Simulation summary

With mBEEF, we obtain for CuGaO2 [Pna21] (-2.4% uniaxial strain along [001]) a theoretical band gap of 0.29 eV. Measurements on unstrained CuGaO2 (Pna21) find a band gap of 1.47 eV (powder, diffuse reflectance absorption edge).
Calculations on In3Al2P3Sb2 [Imm2, orthorhombic] (+0.5% uniaxial strain parallel to [100]) with r2SCAN meta-GGA yield a longest distance from Al to its first shell of neighbours of 2.642 Å and a mean transverse strain of -0.136 %.
With vdW-DF, we obtain for pyrochlore Lu2V2O7 [Fd-3m, cubic] (AFM stacking of FM (001) layers) a density of states within about 0.4 eV of the Fermi level of 0.470 states/eV per atom and a largest spin moment on one atom of 0.891 μB. When Lu2V2O7 (Fd-3m) is measured, the ordered moment is 0.95 μB (powder, for V, 5 K, SQUID saturation moment per V).
With HSE06@PBE, we obtain for In6WO12 [R-3, rhombohedral] (+3.6% [0001] uniaxial strain, lateral dimensions fixed) a theoretical band gap of 3.19 eV.
Calculations on NbCo [P2/m, monoclinic] with SCAN yield a density of states within about 0.2 eV of the Fermi level of 1.032 states/eV per atom.
With MACE-MPA-0 (machine-learned potential), we obtain for TaSbRh6 [P4/mmm, tetragonal] a volume of 15.1 Å³ per atom.
Calculations on VPtAl [P6_3/mmc, hexagonal] (AFM stacking of FM (0001) layers) with r2SCAN meta-GGA (remark: doubtful: this method may have relaxed the cell to another structure than the given one) yield a volume of 14.6 Å³ per atom.
Calculations on HfTi2C2 [P6_3/mmc, hexagonal] with DFT (PBEsol) yield a density of states within about 0.2 eV of the Fermi level of 0.409 states/eV per atom.
Calculations on FeIrPt6 [I4/mmm, tetragonal] (+2% biaxial strain parallel to (001)) with PET-OMat-S (machine-learned potential) yield an energy relative to the unstrained cell of 9.044 meV/atom and a mean in-plane stress, positive in tension of 4.737 GPa.
With r2SCAN meta-GGA, we obtain for LaLiCdAs2 [P3m1, trigonal] (+1.5% biaxial strain parallel to (0001)) a hole mass (harmonic mean over directions) of 0.263 m_e, an energy relative to the unstrained cell of 3.891 meV/atom and a mean in-plane stress, positive in tension of 1.694 GPa.
With r2SCAN meta-GGA, we obtain for PbTa7O9 [P4/mmm] a density of states within about 0.4 eV of the Fermi level of 0.208 states/eV per atom, a shear modulus (Hill average) of 129.5 GPa, a Young's modulus (Hill average) of 328.5 GPa, an elastic constant C11 of 537.6 GPa, an elastic constant C12 of 112.2 GPa and an elastic constant C13 of 116.5 GPa.
With r2SCAN meta-GGA, we obtain for NiSi [Pmmn, orthorhombic] a density of states within about 0.4 eV of the Fermi level of 0.261 states/eV per atom.
With SCAN, we obtain for Nb5CuAl4 [P4/mmm, tetragonal] a density of states within about 0.2 eV of the Fermi level of 0.562 states/eV per atom.
Calculations on Ti5NbRu6 [Immm, orthorhombic] with DFT (PBEsol) yield a theoretical band gap of 0.00 eV.
Calculations on γ-InSe ((10-10)-plane biaxial strain: +2.4%, cell clamped out of plane) with r2SCAN+D3(BJ) yield an energy relative to the unstrained cell of 5.811 meV/atom and a mean in-plane stress, positive in tension of 1.249 GPa.
With revM06, we obtain for POF [P21] (+3.6% uniaxial strain along [001], other dimensions held) a theoretical band gap of 7.24 eV.
With r2SCAN meta-GGA, we obtain for TaIr2 [Cmmm] (-4.5% uniaxial strain along [100]) a density of states within about 0.2 eV of the Fermi level of 0.445 states/eV per atom, an energy relative to the unstrained cell of 32.94 meV/atom and a uniaxial stress, positive in tension of -14.70 GPa.
Calculations on MnSn2 [I4/mcm, tetragonal] with r2SCAN meta-GGA yield a density of states within about 0.2 eV of the Fermi level of 0.619 states/eV per atom, a spin polarisation near the Fermi level of -36.35 % and a largest spin moment on one atom of 3.681 μB. Experimentally, MnSn2 (I4/mcm) has an ordered moment of 2.3 μB (tetragonal, for Mn, neutron diffraction).
With r2SCAN+D3(BJ), we obtain for VW3S3Se5 [P3m1] a volume of 19.4 Å³ per atom.
With EV93, we obtain for Li2AgF3 [P-3m1, trigonal] (at a pressure of 3 GPa) a median energy of the optical transitions of 9.878 eV.
With DFT (PBEsol), we obtain for Ta3Pb [I-42m, tetragonal] a theoretical band gap of 0.00 eV. When Ta3Pb (Pm-3n) is measured, the band gap is 0 eV (a metal, no gap).
With r2SCAN meta-GGA, we obtain for Zr5C4O [R-3m, rhombohedral] an elastic constant C33 of 396.4 GPa, an elastic constant C44 of 146.3 GPa, a Poisson's ratio (Hill average) of 0.215, a longitudinal speed of sound in a polycrystal of 7.958 km/s, a transverse speed of sound in a polycrystal of 4.792 km/s and an elastic Debye temperature of 672.0 K.
With GW (G0W0 from r2SCAN), we obtain for Ga2PAs [Cm, monoclinic] (+2% biaxial strain parallel to (010)) a theoretical band gap of 1.75 eV. In experiments on unstrained GaP0.5As0.5 (alloy, F-43m), the band gap is 2.05 eV.
With r2SCAN meta-GGA, we obtain for Zn4Sn3SiP8 [C2, monoclinic] (+1.2% biaxial strain parallel to (001)) a hole mass (harmonic mean over directions) of 0.217 m_e, an energy relative to the unstrained cell of 3.126 meV/atom and a mean in-plane stress, positive in tension of 1.974 GPa.
Calculations on HfO3 [Cmcm, orthorhombic] ((010)-plane biaxial strain: +1%, cell clamped out of plane) with rev-vdW-DF2 yield an electron effective mass of 1.04 electron masses.
With TPSS, we obtain for TaW2S6 [Cm] a theoretical band gap of 0.00 eV.
With HSE06@PBE, we obtain for Pb2ZnWO6 [Fm-3m, cubic] (constrained to the Ba2ZnWO6 lattice) a theoretical band gap of 3.85 eV.
Calculations on B3P2As [Pmm2] (at 8 GPa) with DFT (PBEsol) (remark: doubtful) yield a static dielectric constant of 9.7.
Calculations on HfScIr2 [P4_2/mmc, tetragonal] with r2SCAN+SOC yield a volume of 17.1 Å³ per atom.
Calculations on TaAg3Al2 [P6_3/mmc, hexagonal] with PET-OMAD-S (machine-learned potential) yield an elastic constant C44 of 27.52 GPa, a Poisson's ratio (Hill average) of 0.359, a longitudinal speed of sound in a polycrystal of 4.329 km/s, a transverse speed of sound in a polycrystal of 2.027 km/s and an elastic Debye temperature of 267.5 K.
With rVV10, we obtain for CoIr4Zn [P4/mmm, tetragonal] (remark: without LO-TO splitting) a highest zone-center phonon of 237 cm⁻¹.
Calculations on Y3Pd2Hg4 [C2/m, monoclinic] with PET-OMAD-S (machine-learned potential) yield a bulk modulus of 81 GPa.